Computed values

| Crystal | Space group | Case | Functional | Remark | Result | lab value |
|---|---|---|---|---|---|---|
| stannite Cu₂ZnSiTe₄ | - | (100) in-plane biaxial strain of -1.2% | r2SCAN+D3(BJ) | - | computed minimum vertical band gap 0.550 eV | unstrained Cu2ZnSiTe4 (tetragonal, I-42m): band gap 1.47 eV |
| KHSe | I4mm | - | LDA | - | formation energy per atom -0.67 eV/atom | KHSe (R-3m): formation enthalpy -35.9 kcal/mol, or -0.519 eV/atom (298 K) |
| CsZn4BiAs2 | P4/mmm | -1% uniaxial strain along [001] | GGA-PBEsol | - | density of states within about 0.2 eV of the Fermi energy 0.148 states/eV per atom; strain energy per atom 0.295 meV/atom; uniaxial stress σ (positive in tension) -0.394 GPa | - |
| TiIr | Cmmm | +1.5% biaxial strain in the (001) plane, other dimensions held | optB86b-vdW | - | computed energy band gap 0.00 eV | unstrained TiIr (phase not stated): band gap 0 eV (a metal, no gap) |
| CuScSe₂ | P4/mmm | - | MS1 | - | formation energy per atom -0.95 eV/atom | - |
| Hf₂NbCN₂ | I4mm | - | r²SCAN | - | ρλ along the c-axis 26.30 10⁻¹⁶ Ω m² | - |
| CaO₂ | Immm | - | r²SCAN | - | lowest optical-branch frequency at the BZ center (negative for an imaginary mode) 231.0 cm⁻¹ | - |
| MgPbF₆ | R-3 | - | HSE | - | atomic volume 15.0 Å³ per atom | volume 13.88 Å³/atom (diffraction) |
| ScBi₂SbS₆ | P1 | - | GGA-PBEsol | - | atomic volume 25.4 Å³ per atom | - |
| 27R-SiC | R3m | uniaxial strain ∥ [1-100]: +1.5% | SOGGA | - | strain energy per atom 3.270 meV/atom; uniaxial stress σ (positive in tension) 6.851 GPa | - |
| In₃AlAs₄ | P3m1 | (0001) in-plane biaxial strain of -0.75% | HSE | - | ε⊥ (normal to the (0001) plane) 0.381 % | - |
| H₄FeO₂Br₂ | C2/m | - | SevenNet-0 (machine-learned potential) | doubtful: it relaxed to a cell whose proportions differ from the given one's by over 8% | atomic volume 15.7 Å³ per atom | - |